First-principles data

r2SCAN run on Ga5Sb3N5As3 (space group Pm) finished: density of states within about 0.4 eV of the Fermi level = 0.180 states/eV per atom
PET-OMAD-S (machine-learned potential) run on B7N2P3As2 (space group R3m) finished: lowest optical phonon at the zone centre (negative if imaginary) = 93.72 cm⁻¹
HSE06 run on ZrMoNi2Si4 (space group P4mm) (remark: doubtful: it includes the strain energy of another functional's geometry) finished: energy of formation = -0.57 eV/atom
r2SCAN+rVV10 run on ZrPd2Sb (space group P63/mmc) finished: energy of formation = -0.74 eV/atom
HSE06 run on IrCuAl2 (space group Cmme), -2.4% axial strain along [010] at fixed cross-section finished: theoretical band gap = 0.00 eV
EV93 run on Mn3Ge (space group P6_3/mmc), +0.8% [1-100] uniaxial strain finished: theoretical band gap = 0.00 eV; vs observed: unstrained Mn3Ge (phase not stated): band gap = 0 eV (a metal, no gap)
PET-MAD-S 1.6 (machine-learned potential) run on AgCuHgGeS4 (space group I-4), -3% axial strain along [100] at fixed cross-section finished: energy relative to the unstrained cell = 4.767 meV/atom, uniaxial stress, positive in tension = -2.471 GPa
rev-vdW-DF2 run on Y2AuMg (space group Fm-3m) finished: energy of formation = -0.44 eV/atom
PBEsol run on Ta2Si5C7 (space group R3m) finished: energy of formation = -0.04 eV/atom
HSE06+D3 run on CdN3 (space group P2_1/c), under 8 GPa pressure finished: lattice constant a = 3.180 Å, lattice constant b = 11.57 Å, lattice constant c = 5.983 Å, density = 4.949 g/cm³, mean distance to the nearest neighbour = 1.439 Å, shortest distance from Cd to its first shell of neighbours = 2.278 Å
MS-B86bl run on TiCrAs (space group P-62m) finished: density of states within about 0.2 eV of the Fermi level = 0.616 states/eV per atom
optB88-vdW run on K2CoTe2 (space group Ibam), no spin (remark: doubtful: it includes the strain energy of another functional's geometry) finished: energy relative to the ferromagnetic start = 146.1 meV per Co atom
LDA run on hexagonal dichromium nitride, -2.4% [0001] uniaxial strain finished: theoretical band gap = 0.00 eV; vs observed: unstrained Cr2N (P-31m): band gap = 0 eV (metallic, no gap)
HSE06 run on NaNbO3 (space group P4mm), +3.6% shear strain between [001] and [110] finished: theoretical smallest direct gap = 4.390 eV, energy relative to the unstrained cell = 2.174 meV/atom, shear stress = 1.925 GPa; vs observed: unstrained NaNbO3 (Pbcm): smallest direct gap = 4.45 eV (295 K, spectroscopic ellipsometry)
rev-vdW-DF2 run on Pb3As2O8 (space group C2/m), in the Pb3P2O8 lattice (remark: doubtful: it relaxed to a cell whose proportions differ from the given one's by over 8%) finished: mean electron mass = 0.59 m_e
rVV10 run on C18H14O2Se2 (space group P-1), -1.5% (001) biaxial strain (remark: doubtful) finished: mean electron mass = 1.16 m_e